compound & space group & system & theory & remark & result & experimental value \\
\hline
rhombohedral WTeO₆ & R3̄, no. 148 & - & HSEsol & - & theoretical Eg^dir 3.693 eV & - \\
tetragonal RuNiAl₂ intermetallic & P4/mmm, no. 123 & - & GGA-PBEsol & - & electronic density of states near the Fermi level (within about 0.2 eV) 0.353 states/eV per atom; average Fermi velocity 5.278 10⁵ m/s; Hill shear modulus 107.3 GPa; Hill Young's modulus EH 271.4 GPa; second-order elastic constant C11 299.6 GPa; second-order elastic constant C12 141.6 GPa & - \\
(112̄0)-oriented hR3-calcium disilicide surface & - & 7.6 Å thick film & r²SCAN & - & theoretical bandgap 0.00 eV & bulk CaSi2 (3-layer polytype, R-3m): band gap = 0 eV (metallic, no gap) \\
monoclinic NbSSe & Pm, no. 6 & neutral point defect Hᵢ, periodic cell with 36 atoms & r2SCAN+D3(BJ) & - & electronic density of states near the Fermi level (within about 0.4 eV) 0.518 states/eV per atom & - \\
rhombohedral ordered Sr₀.₂₅Ca₀.₇₅O & R3̄m, no. 166 & - & rigid-ion Morse (force field) & - & Hill shear modulus 58.51 GPa; Hill Young's modulus EH 148.5 GPa; second-order elastic constant C11 179.5 GPa; second-order elastic constant C12 60.34 GPa; second-order elastic constant C13 79.86 GPa; second-order elastic constant C33 163.2 GPa & - \\
wurtzite GaN & P63mc & B substituting for Ga, 1 in 18 & GGA-PBEsol & - & theoretical widest band gap in the vicinity of the Fermi level 2.002 eV; theoretical energy gap between occupied and unoccupied states 2.002 eV & undoped GaN (2H, P63mc): band gap = 3.4 eV \\
orthorhombic yttrium niobium oxide Y₃NbO₇ & Cmcm, no. 63 & - & r²SCAN & - & V/N 13.1 Å^3/atom & - \\
YSc3InN5 & R3m & Si substituting for N (site 4 of 5), 1 in 15 & vdW-DF & doubtful: it includes the strain energy of another functional's geometry & substitution energy 6.12 eV & - \\